DFT results

Calculations on a neutral S antisite on the Bi site in SrBiBS4 (#2) (28-site supercell) with r2SCAN meta-GGA yield a net spin magnetisation per cell of 1 Bohr magnetons and a largest local magnetic moment (spin contribution) of 0.242 Bohr magnetons.
Calculations on a (100)-oriented surface of SrPd2InSn intermetallic (#129) (7.0 Å thin film) with TASK yield a DOS near E_F (about ±0.2 eV) of 0.461 states/eV per atom.
Calculations on Pt incorporated on the Cr sublattice in chromium gallium aluminum oxide CrGa2AlO6 (#146) (substituted fraction x = 1/4) with r²SCAN-L yield a net spin magnetisation per cell of 10 Bohr magnetons and a largest local magnetic moment (spin contribution) of 2.785 Bohr magnetons.
Calculations on a (100)-oriented surface of cobalt silicide CoSi (#62) (10.6 Å thin film) with rMS-RPBEl yield a DOS near E_F (about ±0.2 eV) of 0.471 states/eV per atom, a spin polarisation near the Fermi level of 5.43 % and a largest local magnetic moment (spin contribution) of 1.182 Bohr magnetons.
Calculations on a neutral Au vacancy (next to 2 Ag, 8 Au and 2 Zr) in ZrAu6Ag (C2/m) (32-atom cell) with r2SCAN meta-GGA yield a DOS near E_F (about ±0.4 eV) of 0.392 states/eV per atom.
Calculations on Cl incorporated on the S sublattice (site 2 of 2) in In5GaSe4S2 (#156) (substituted fraction x = 1/6) with BEEF-vdW (remark: doubtful: it includes the strain energy of another functional's geometry) yield an energy of substitution of 0.6 eV.
With r²SCAN+D3(BJ), we obtain for a two-dimensional crystal of In3GaSe3S (#6) (2L) an electron band mass of 0.18 m0.
Calculations on a neutral Ga vacancy (site 4 of 4) in gallium aluminum nitride Ga4Al3N7 (#8) (28-site supercell) with DFT (PBEsol) yield a calculated maximum bandgap in the neighbourhood of the Fermi energy of 1.562 eV and a calculated highest occupied to lowest unoccupied eigenvalue gap of 0.257 eV.
Calculations on the cesium sodium arsenide CsNa2As (#59) with HSE06 hybrid DFT yield a calculated maximum bandgap in the neighbourhood of the Fermi energy of 0.707 eV and a calculated highest occupied to lowest unoccupied eigenvalue gap of 0.707 eV.
Calculations on the (100) surface of MgTiIrPt (I-4m2) (6.2 Å film) with rMS-RPBEl (remark: doubtful: it includes the strain energy of another functional's geometry) yield a surface energy σ of 2.0 J/m2.
Calculations on LiNbO3-type LiTaO3 with MN12-SX yield a calculated maximum bandgap in the neighbourhood of the Fermi energy of 5.637 eV and a calculated highest occupied to lowest unoccupied eigenvalue gap of 5.637 eV. When it is measured, the band gap is 4.8 eV (powder, UV-vis diffuse reflectance).
With DFT (PBEsol), we obtain for Li incorporated on the Sn sublattice in Heusler MnCo2Sn (substituted fraction x = 1/8) a DOS near E_F (about ±0.4 eV) of 0.587 states/eV per atom, a spin polarisation near the Fermi level of 44.56 %, a net spin magnetisation per cell of 37.46 Bohr magnetons and a largest local magnetic moment (spin contribution) of 3.133 Bohr magnetons.